Computed values

formula; space group; system; experiment; method; remark; result
RuNiCo4; No. 12; -; -; DFT-HSE06; doubtful: it includes the strain energy of another functional's geometry; E_f 0.16 eV per atom
FeO; No. 139; -; -; HSE03; not the ground state; magnetic moment per atom 0.00 μ_B/atom
Cu4MnTe3Se; No. 8; -; -; DFT-PBEsol; -; "electronic density of states near the Fermi level (within about 0.2 eV) 0.362 states/eV per atom; degree of spin polarisation around EF 57.77 %; maximum atom-resolved spin moment 3.290 μ_B"
LaMn2Ge2N; No. 65; -; -; DFT-r2SCAN; doubtful: it includes the strain energy of another functional's geometry; E_f -0.64 eV per atom
Fe2Co3Pt; No. 164; -2.4% uniaxial strain along [0001]; -; EAM (force field); -; volume per atom 11.3 Å³ per atom
CsCd4Bi3; No. 123; +1.2% uniaxial strain along [110]; -; PET-MAD-S 1.6 (machine-learned potential); -; volume per atom 34.1 Å³ per atom
Ni7PtSn8; P-3m1; -; -; SOGGA; -; electronic density of states near the Fermi level (within about 0.4 eV) 0.468 states/eV per atom
CrMn2I6; No. 12; -0.5% biaxial strain in the (001) plane; -; r2SCAN+rVV10; -; "longest Mn–neighbour distance in the first coordination sphere 2.924 Å; out-of-plane strain normal to (001) 0.313 %"
MgSn3O4; No. 99; -; -; r2SCAN+D3(BJ); -; calculated min. direct gap 2.012 eV
YSc4AlN6; No. 156; -; -; WC; doubtful: it includes the strain energy of another functional's geometry; E_f -1.84 eV per atom
Sn2Ge2Si3; No. 160; +0.8% biaxial strain in the (0001) plane; -; DFT-r2SCAN; -; out-of-plane strain normal to (0001) -0.314 %
HfTe; P-6m2; -; -; HISS; -; volume per atom 23.1 Å³ per atom
IrPb2; No. 225; -; -; vdW-DF2; -; "electronic density of states near the Fermi level (within about 0.2 eV) 0.574 states/eV per atom; average Fermi velocity 6.083 10⁵ m/s; Hill shear modulus 15.28 GPa; VRH Young's modulus 42.46 GPa; elastic modulus C11 102.2 GPa; elastic modulus C12 44.95 GPa"
Ca2Ta2O7; Fd-3m; -0.8% uniaxial strain along [111]; unstrained Ca2Ta2O7 (pyrochlore, Fd-3m): a = 10.42 Å; DFT-HSE06; -; "unit-cell parameter a 10.43 Å; calculated density 6.497 g/cm3; ⟨dNN⟩ 2.046 Å; d_min(Ta–first shell) 1.964 Å; longest Ta–neighbour distance in the first coordination sphere 1.975 Å; average transverse strain 0.177 %"
Li2CuBiS4; No. 121; -; -; MACE-MPA-0 (machine-learned potential); without LO-TO splitting; highest-frequency Γ mode without LO–TO splitting 371 1/cm
BaPd2S4; No. 11; +0.8% biaxial strain in the (001) plane; -; DFT-r2SCAN; -; electron band mass 0.94 m_e
H2TeAsF5; No. 4; -; -; HSE06+D3(BJ); doubtful: the cells may differ in a second way, such as a distortion that only some of them made, so their differences needn't come from the stated change; calculated min. direct gap 4.203 eV
Li2V2Se3S; P3m1; on the lattice of Li2Nb2Se3S; -; PET-OMAD-S (machine-learned potential); -; "elastic modulus C44 29.87 GPa; ν_VRH 0.200; longitudinal sound velocity vl (polycrystalline) 4.691 km s⁻¹; isotropic aggregate VS 2.873 km s⁻¹; ΘD (elastic) 366.7 K"
Rb2VBr5; No. 107; -2.4% uniaxial strain along [001]; -; rSCAN; doubtful: the average over energy may be far from the value at the Fermi level itself, and can even change the other way; electronic density of states near the Fermi level (within about 0.2 eV) 0.695 states/eV per atom
Li2InGaSe2Te2; No. 39; -; -; DFT-HSE06; -; volume per atom 28.3 Å³ per atom
CaCu; No. 221; on the lattice of CaZn; -; DFT-PBEsol; -; calculated electronic band gap 0.00 eV
SrAg2GeS2Se2; No. 1; -; -; B3LYP; -; calculated electronic band gap 1.51 eV
Co2In3; P-3m1; -; -; GAM; -; magnetic moment per atom 0.39 μ_B/atom
Zr4N3; Cmmm; +2.4% biaxial strain in the (001) plane; -; PET-OMAD-S (machine-learned potential); -; "strain energy per atom 16.95 meV atom⁻¹; avg. in-plane stress (+ = tension) 8.352 GPa"
Ta4B3P; No. 166; -; -; DFT-r2SCAN; -; "calculated density 12.49 g/cm3; ⟨dNN⟩ 2.304 Å; unit-cell parameter a 3.326 Å; unit-cell edge length c 32.78 Å; average nearest-neighbor distance at the 6-coordinate B site 2.292 Å"
ZrNbSiGe; Pmmm; -0.5% biaxial strain in the (100) plane; -; DFT-PBEsol; -; volume per atom 16.9 Å³ per atom
NbFeIr2; P4/mmm; -; -; PBEsol+DMFT; -; "largest lasting magnetic moment of any d shell in the paramagnetic regime 0.861 μ_B; largest instantaneous d-shell magnetic moment 1.969 μ_B; m*/m_band 1.737"
epsilon-InSe; -; +1.2% uniaxial strain along [11-20]; unstrained InSe (P-6m2): band gap = 1.31 eV (4 K, near-band-edge photoluminescence peak); DFT (LDA); -; calculated min. direct gap 0.165 eV
IrRu5; No. 65; at 12 GPa; -; DFT-r2SCAN; -; "unit-cell parameter a 3.760 Å; b-axis length 11.27 Å; unit-cell edge length c 3.759 Å; calculated density 14.54 g/cm3; ⟨dNN⟩ 2.648 Å; d_min(Ru–first shell) 2.642 Å"
Mo; No. 229; -2.25% biaxial strain in the (111) plane; unstrained Mo (Im-3m): band gap = 0 eV (a metal, no gap); M06-SX; -; calculated electronic band gap 0.00 eV
Si2CGe; No. 12; -; -; MS1; doubtful: a label or description may not fit the structure that was computed; calculated electronic band gap 0.00 eV
L21 MnCo2Si; -; -; formation enthalpy = -169 kJ/mol (at 298 K, by direct synthesis calorimetry); DFT-r2SCAN; -; E_f -0.51 eV per atom